Calculated properties

At the r2SCAN meta-GGA level, Lu2Re2Si2C [C2/m] shows a cell volume per atom of 16.4 A^3/atom.
According to r2SCAN+U+rVV10, RbMnWBr6 [Pmma] has a cell volume per atom of 34.0 A^3/atom.
At the r2SCAN meta-GGA level, Cs2TeF6 [Fm-3m] shows a cell volume per atom of 22.4 A^3/atom.
At the r2SCAN meta-GGA level, NaAlS2 [R-3m] shows a cell volume per atom of 17.8 A^3/atom.
At the r2SCAN+rVV10 level, TeSe2 [R-3m] shows a cell volume per atom of 28.0 A^3/atom.
Experimentally, HfO2 (P21/c) has a volume of 11.53 Å³/atom (diffraction). According to DFT (PBE), monoclinic HfO2 [P21/c] (no spin) has a cell volume per atom of 11.8 A^3/atom.
According to r2SCAN meta-GGA, ScTiGe [P4/nmm] has a cell volume per atom of 18.6 A^3/atom.
As measured, SrTa2O6 (Pnma) has a volume of 13.12 Å³/atom (diffraction). According to DFT (PBE), strontium metatantalate [C2/c] (non-spin-polarized) has a cell volume per atom of 13.6 A^3/atom.
Experimentally, CsCrCl3 (P63mc) has a volume of 28.38 Å³/atom (diffraction). At the r2SCAN+U level, CsCrCl3 [P3121] shows a cell volume per atom of 26.6 A^3/atom.
According to DFT (PBE), Co5O8 [F-43m] has a cell volume per atom of 10.0 A^3/atom.
According to r2SCAN+rVV10, CsTe4 [P21/c] has a cell volume per atom of 40.5 A^3/atom.
At the r2SCAN meta-GGA level, Pd5CdSb [P4/mmm] shows a cell volume per atom of 17.2 A^3/atom.
According to HSE06 hybrid DFT, CsRbO [R-3m] has a cell volume per atom of 32.9 A^3/atom.
According to r2SCAN meta-GGA, Ni2Pd4As3 [Amm2] has a cell volume per atom of 14.4 A^3/atom.
At the r2SCAN meta-GGA level, ThPt5Sb [R-3m] shows a cell volume per atom of 18.6 A^3/atom.
Experiment gives NpNi2 (Fd-3m) a volume of 14.90 Å³/atom (diffraction). According to r2SCAN meta-GGA, NpNi2 [Fd-3m] has a cell volume per atom of 14.9 A^3/atom.
According to PBE0, magnesium metaborate [P21/c] has a cell volume per atom of 9.1 A^3/atom.
According to PBE0, lead hexafluorozirconate [Cmme] has a cell volume per atom of 14.3 A^3/atom.
At the DFT (PBE) level, Cd2AuGaO4 [P-3m1] shows a cell volume per atom of 13.9 A^3/atom.
At the r2SCAN+rVV10 level, BaSn3S4 [Pm] shows a cell volume per atom of 26.0 A^3/atom.
At the r2SCAN+rVV10 level, MnBr2 [P-31m] shows a cell volume per atom of 25.3 A^3/atom.
At the r2SCAN meta-GGA level, TlLuMg2O5 [P63/mmc] shows a cell volume per atom of 13.7 A^3/atom.
According to r2SCAN+U, AlV(BO3)2 [R-3] has a cell volume per atom of 8.4 A^3/atom.
According to r2SCAN meta-GGA, Hg12Te7 [Amm2] has a cell volume per atom of 33.6 A^3/atom.